First-principles data

Task: estimate the HSE06 result for the indium aluminum nitride InAl$_4$N$_5$ [Cmc2$_1$].
Answer: computed band gap 4.17 eV
Experimentally, Al0.8In0.2N (alloy, P63mc) has a band gap of 4.24 eV (film, along c, 300 K, spectroscopic ellipsometry).

Q: What does r²SCAN+rVV10 give for the gold gallium oxide AuGaO$_2$ [R-3m]?
A: The density is 10.42 g/cm³, the energy above competing phases is 3 meV/atom and the cohesive energy is 4.51 eV/atom.